Simulation summary

| compound | symmetry | lab value | method | result |
|---|---|---|---|---|
| Al1 As2 Ga3 Sb2 | P3m1, No. 156 | - | PET-OMat-S (machine-learned potential) | elastic constant C44 27.04 GPa; Poisson's ratio (Hill average) 0.246; Vickers hardness (empirical estimate) 4.784 GPa; longitudinal speed of sound in a polycrystal 4.392 km/s; transverse speed of sound in a polycrystal 2.548 km/s; elastic Debye temperature 281.4 K |
| ordered Ba0.5Sr0.5Zn | P4/mmm, No. 123 | - | PET-MAD-S 1.6 (machine-learned potential) | elastic constant C44 21.16 GPa; Poisson's ratio (Hill average) 0.232; longitudinal speed of sound in a polycrystal 3.248 km/s; transverse speed of sound in a polycrystal 1.919 km/s; elastic Debye temperature 200.6 K |
| Ag9Au | P4/mmm | - | EAM (force field) | elastic constant C44 46.64 GPa; Poisson's ratio (Hill average) 0.368; longitudinal speed of sound in a polycrystal 3.604 km/s; transverse speed of sound in a polycrystal 1.647 km/s; elastic Debye temperature 214.8 K |
| P2 Sr1 Tl2 | P6_3/mmc, No. 194 | - | PET-OMAD-S (machine-learned potential) | elastic constant C44 22.42 GPa; Poisson's ratio (Hill average) 0.257; longitudinal speed of sound in a polycrystal 3.421 km/s; transverse speed of sound in a polycrystal 1.958 km/s; elastic Debye temperature 215.4 K |
| δ1-molybdenum mononitride | - | - | PET-OMAD-S (machine-learned potential) | elastic constant C44 97.27 GPa; Poisson's ratio (Hill average) 0.336; longitudinal speed of sound in a polycrystal 7.265 km/s; transverse speed of sound in a polycrystal 3.613 km/s; elastic Debye temperature 562.3 K |
| Ba1 Hf1 Sb2 | R-3m, No. 166 | - | SevenNet-0 (machine-learned potential) | elastic constant C44 25.54 GPa; Poisson's ratio (Hill average) 0.359; longitudinal speed of sound in a polycrystal 3.171 km/s; transverse speed of sound in a polycrystal 1.486 km/s; elastic Debye temperature 155.4 K |
| Pt1 Ru3 Y2 | R-3m, No. 166 | - | SevenNet-0 (machine-learned potential) | elastic constant C44 25.53 GPa; Poisson's ratio (Hill average) 0.433; longitudinal speed of sound in a polycrystal 4.587 km/s; transverse speed of sound in a polycrystal 1.572 km/s; elastic Debye temperature 202.1 K |
| Ni1 Ru2 W1 | P4/mmm, No. 123 | - | MACE-MPA-0 (machine-learned potential) | elastic constant C44 172.2 GPa; Poisson's ratio (Hill average) 0.301; longitudinal speed of sound in a polycrystal 6.116 km/s; transverse speed of sound in a polycrystal 3.261 km/s; elastic Debye temperature 455.2 K |
| Ga1 Ge1 Na1 Se4 | I-4, No. 82 | - | PET-OMAD-S (machine-learned potential) | elastic constant C44 8.39 GPa; highest zone-centre vibration of the computed cell 280.1 cm⁻¹; Poisson's ratio (Hill average) 0.349; longitudinal speed of sound in a polycrystal 2.621 km/s; transverse speed of sound in a polycrystal 1.262 km/s; elastic Debye temperature 140.0 K |
| In1 Sc1 Zr1 | P6_3/mmc, No. 194 | - | PET-OMat-S (machine-learned potential) | elastic constant C44 40.70 GPa; Poisson's ratio (Hill average) 0.290; longitudinal speed of sound in a polycrystal 4.478 km/s; transverse speed of sound in a polycrystal 2.435 km/s; elastic Debye temperature 285.7 K |
| Ba1 In1 Ni1 | P-6m2, No. 187 | - | GGA-PBEsol | elastic constant C44 10.51 GPa; Drude plasma energy (mean over directions) 4.098 eV; Drude plasma energy (in the basal plane) 4.426 eV; Drude plasma energy (along c) 3.346 eV; resistivity times mean free path, ρλ (mean over directions) 15.64 10⁻¹⁶ Ω m²; resistivity times mean free path, ρλ (in the basal plane) 14.64 10⁻¹⁶ Ω m² |
| chalcopyrite magnesium silicon phosphide | - | - | PET-OMAD-S (machine-learned potential) | elastic constant C44 48.04 GPa; Poisson's ratio (Hill average) 0.316; longitudinal speed of sound in a polycrystal 7.094 km/s; transverse speed of sound in a polycrystal 3.676 km/s; elastic Debye temperature 446.1 K |
| Ge1 Mg1 O6 Sc2 | R3, No. 146 | - | SevenNet-0+D3(BJ) (machine-learned potential) | elastic constant C44 82.13 GPa; Poisson's ratio (Hill average) 0.293; longitudinal speed of sound in a polycrystal 7.865 km/s; transverse speed of sound in a polycrystal 4.254 km/s; elastic Debye temperature 641.3 K |
| Lu1 O2 Rb1 | P6_3/mmc, No. 194 | - | MACE-MPA-0 (machine-learned potential) | elastic constant C44 33.14 GPa; Poisson's ratio (Hill average) 0.247; longitudinal speed of sound in a polycrystal 4.536 km/s; transverse speed of sound in a polycrystal 2.630 km/s; elastic Debye temperature 340.9 K |
| Hf1 Mg1 Zn2 | Fm-3m, No. 225 | - | HSE | elastic constant C44 68.88 GPa; Poisson's ratio (Hill average) 0.248; longitudinal speed of sound in a polycrystal 4.435 km/s; transverse speed of sound in a polycrystal 2.566 km/s; elastic Debye temperature 326.4 K |
| As1 B5 P3 Sb1 | R3m, No. 160 | - | PET-MAD-S 1.6 (machine-learned potential) | elastic constant C44 115.0 GPa; Poisson's ratio (Hill average) 0.165; Vickers hardness (empirical estimate) 19.42 GPa; longitudinal speed of sound in a polycrystal 8.642 km/s; transverse speed of sound in a polycrystal 5.473 km/s; elastic Debye temperature 756.6 K |
| RbGeP | R3m | - | PET-OMat-S (machine-learned potential) | elastic constant C44 18.33 GPa; Poisson's ratio (Hill average) 0.224; longitudinal speed of sound in a polycrystal 3.964 km/s; transverse speed of sound in a polycrystal 2.363 km/s; elastic Debye temperature 256.9 K |
| Be2 Cd2 Hg1 Se5 | R3m, No. 160 | - | PET-OMat-S+D3(BJ) (machine-learned potential) | elastic constant C44 14.64 GPa; Poisson's ratio (Hill average) 0.350; longitudinal speed of sound in a polycrystal 3.686 km/s; transverse speed of sound in a polycrystal 1.772 km/s; elastic Debye temperature 206.4 K |
| SrAgAs | P63/mmc | Debye temperature 220 K (single crystal, calorimetric, low-temperature Cp/T fit with T^3 and T^5 terms) | r²SCAN | elastic constant C44 29.55 GPa; Poisson's ratio (Hill average) 0.238; longitudinal speed of sound in a polycrystal 4.126 km/s; transverse speed of sound in a polycrystal 2.418 km/s; elastic Debye temperature 273.2 K |
| As1 Ge1 La2 Ni2 | P-6m2, No. 187 | - | SevenNet-l3i5 (machine-learned potential) | elastic constant C44 34.55 GPa; Poisson's ratio (Hill average) 0.366; longitudinal speed of sound in a polycrystal 4.278 km/s; transverse speed of sound in a polycrystal 1.968 km/s; elastic Debye temperature 239.5 K |
| Ru1 Ta4 W1 | P4/mmm, No. 123 | - | MACE-MPA-0 (machine-learned potential) | elastic constant C44 90.00 GPa; Poisson's ratio (Hill average) 0.354; longitudinal speed of sound in a polycrystal 4.999 km/s; transverse speed of sound in a polycrystal 2.377 km/s; elastic Debye temperature 309.3 K |
| LuCuOS | R-3m | - | MACE-MPA-0 (machine-learned potential) | elastic constant C44 61.15 GPa; Poisson's ratio (Hill average) 0.278; longitudinal speed of sound in a polycrystal 4.958 km/s; transverse speed of sound in a polycrystal 2.749 km/s; elastic Debye temperature 371.9 K |
| Al4 Cu1 Ru1 | P3m1, No. 156 | - | PET-OMAD-S (machine-learned potential) | elastic constant C44 38.08 GPa; Poisson's ratio (Hill average) 0.325; longitudinal speed of sound in a polycrystal 5.630 km/s; transverse speed of sound in a polycrystal 2.869 km/s; elastic Debye temperature 392.2 K |
| Fe1 Pd1 Pt1 V1 | I-4m2, No. 119 | - | PET-OMat-S (machine-learned potential) | elastic constant C44 108.7 GPa; Poisson's ratio (Hill average) 0.282 |
| Sr3BeN2O | P4/mmm | - | PET-OMAD-S (machine-learned potential) | elastic constant C44 20.19 GPa; Poisson's ratio (Hill average) 0.292; longitudinal speed of sound in a polycrystal 5.315 km/s; transverse speed of sound in a polycrystal 2.882 km/s; elastic Debye temperature 373.7 K |
| Hf2 In1 N1 | P6_3/mmc, No. 194 | - | PET-OMat-S (machine-learned potential) | elastic constant C44 88.01 GPa; Poisson's ratio (Hill average) 0.257; longitudinal speed of sound in a polycrystal 4.565 km/s; transverse speed of sound in a polycrystal 2.611 km/s; elastic Debye temperature 336.2 K |
| Al8 Cu2 Rh1 Ti1 | P422, No. 89 | - | PET-OMat-S (machine-learned potential) | elastic constant C44 21.36 GPa; Poisson's ratio (Hill average) 0.429 |
| Cd1 S3 Te2 Zn4 | R3m, No. 160 | - | PET-OMAD-S (machine-learned potential) | elastic constant C44 16.28 GPa; Poisson's ratio (Hill average) 0.336; longitudinal speed of sound in a polycrystal 4.146 km/s; transverse speed of sound in a polycrystal 2.062 km/s; elastic Debye temperature 239.8 K |
| Ge5 Pb1 | P6_3mc, No. 186 | - | PET-OMAD-S (machine-learned potential) | elastic constant C44 18.82 GPa; Poisson's ratio (Hill average) 0.307; longitudinal speed of sound in a polycrystal 3.685 km/s; transverse speed of sound in a polycrystal 1.944 km/s; elastic Debye temperature 219.5 K |
| Al3 In1 N6 Sc2 | P-3m1, No. 164 | - | PET-OMAD-S (machine-learned potential) | elastic constant C44 123.2 GPa; Poisson's ratio (Hill average) 0.232; longitudinal speed of sound in a polycrystal 8.878 km/s; transverse speed of sound in a polycrystal 5.247 km/s; elastic Debye temperature 804.7 K |
| Ag1 Pt5 Ta2 | P4/mmm, No. 123 | - | SevenNet-0 (machine-learned potential) | elastic constant C44 71.28 GPa; Poisson's ratio (Hill average) 0.412; longitudinal speed of sound in a polycrystal 4.098 km/s; transverse speed of sound in a polycrystal 1.584 km/s; elastic Debye temperature 211.8 K |
| Ni2 Sc3 Zn1 | P4/mmm, No. 123 | - | PET-OMat-S (machine-learned potential) | elastic constant C44 47.61 GPa; Poisson's ratio (Hill average) 0.308; longitudinal speed of sound in a polycrystal 5.264 km/s; transverse speed of sound in a polycrystal 2.773 km/s; elastic Debye temperature 360.6 K |